Simulation summary

[GW (G0W0@r2SCAN)] Sr₃Fe₃Si₂NbO₁₄ in P321, germanium replacing silicon, on 1 of 6 sublattice sites (remark: not the ground state): theoretical largest spacing between adjacent energy levels near the Fermi level = 4.194 eV, theoretical ε(lowest unoccupied) − ε(highest occupied) = 4.194 eV
[PBEsol+D3] Rb4CdP2 in R-3m: theoretical largest spacing between adjacent energy levels near the Fermi level = 0.610 eV, theoretical ε(lowest unoccupied) − ε(highest occupied) = 0.610 eV
[GGA-PBEsol] AuKSe₂ in P4/mbm: theoretical largest spacing between adjacent energy levels near the Fermi level = 0.792 eV, theoretical ε(lowest unoccupied) − ε(highest occupied) = 0.792 eV
[GGA-PBEsol] lithium aluminate in I4₁/amd, neutral oxygen vacancy, cell size N_atoms = 40: theoretical largest spacing between adjacent energy levels near the Fermi level = 3.521 eV, theoretical ε(lowest unoccupied) − ε(highest occupied) = 3.521 eV
[HSE06 hybrid DFT] Cu₃P₂O₈ in R3, neutral oxygen vacancy (2-fold site), cell size N_atoms = 26 (remark: not the ground state; doubtful): theoretical largest spacing between adjacent energy levels near the Fermi level = 2.274 eV, theoretical ε(lowest unoccupied) − ε(highest occupied) = 2.274 eV, total spin moment per cell = 4 μB, max. atomic spin moment ms = 0.766 μB
[WC] ordered Ga₀.₅Al₀.₅P₀.₂₅As₀.₇₅ in Amm2: theoretical largest spacing between adjacent energy levels near the Fermi level = 1.125 eV, theoretical ε(lowest unoccupied) − ε(highest occupied) = 1.125 eV
[DFT-LDA] ordered Ga₀.₁₂₅Al₀.₈₇₅Sb in P3m1, indium replacing aluminum (site 3 of 7), on 1 of 21 sublattice sites: theoretical largest spacing between adjacent energy levels near the Fermi level = 0.447 eV, theoretical ε(lowest unoccupied) − ε(highest occupied) = 0.447 eV
[HSE06 hybrid DFT] YFrPo₂ in P6₃/mmc, neutral interstitial hydrogen, cell size N_atoms = 32: theoretical largest spacing between adjacent energy levels near the Fermi level = 1.018 eV, theoretical ε(lowest unoccupied) − ε(highest occupied) = 0.000 eV
[HSE06 hybrid DFT] ordered Cd₀.₄Hg₀.₄Zn₀.₂S in Cm, neutral cadmium-on-mercury antisite defect (site 1 of 2), cell size N_atoms = 50: theoretical largest spacing between adjacent energy levels near the Fermi level = 1.518 eV, theoretical ε(lowest unoccupied) − ε(highest occupied) = 1.518 eV
[r2SCAN+rVV10] AlK₃O₃ in C2/m, lead replacing aluminum, on 1 of 4 sublattice sites: theoretical largest spacing between adjacent energy levels near the Fermi level = 2.034 eV, theoretical ε(lowest unoccupied) − ε(highest occupied) = 0.757 eV
[DD-RSH-CAM] ilmenite CdSnO3 in R-3, Ru substituting for Cd, 1 in 8: theoretical largest spacing between adjacent energy levels near the Fermi level = 2.369 eV, theoretical ε(lowest unoccupied) − ε(highest occupied) = 1.389 eV, total spin moment per cell = 0.000 μB, max. atomic spin moment ms = 0.000 μB; vs observed: undoped CdSnO3 (ilmenite, R-3): band gap = 3.07 eV
[BEEF-vdW] Ga₂GeS in I4̄2d, silicon replacing germanium, on 1 of 8 sublattice sites: theoretical largest spacing between adjacent energy levels near the Fermi level = 0.368 eV, theoretical ε(lowest unoccupied) − ε(highest occupied) = 0.368 eV
[r2SCAN meta-GGA] Ba4SeTe3 in Cmmm, P substituting for Se, 1 in 4 (remark: doubtful: the k-mesh, or the interpolation on it, may be too coarse): theoretical largest spacing between adjacent energy levels near the Fermi level = 1.557 eV, theoretical ε(lowest unoccupied) − ε(highest occupied) = 0.000 eV
[HSE06 hybrid DFT] Cd2Zn4SeTe5 in P1, B substituting for Zn (site 1 of 4), 1 in 8: theoretical largest spacing between adjacent energy levels near the Fermi level = 1.119 eV, theoretical ε(lowest unoccupied) − ε(highest occupied) = 0.000 eV
[N12-SX] BaMgF4 in Cmc21: theoretical largest spacing between adjacent energy levels near the Fermi level = 9.362 eV, theoretical ε(lowest unoccupied) − ε(highest occupied) = 9.362 eV; vs observed: optical gap = 9.5 eV (absorption onset from transmission and excitation spectra)
[HSE06 hybrid DFT] SnAl₂Te in I4̄2d, germanium replacing tin, on 1 of 8 sublattice sites: theoretical largest spacing between adjacent energy levels near the Fermi level = 1.584 eV, theoretical ε(lowest unoccupied) − ε(highest occupied) = 1.584 eV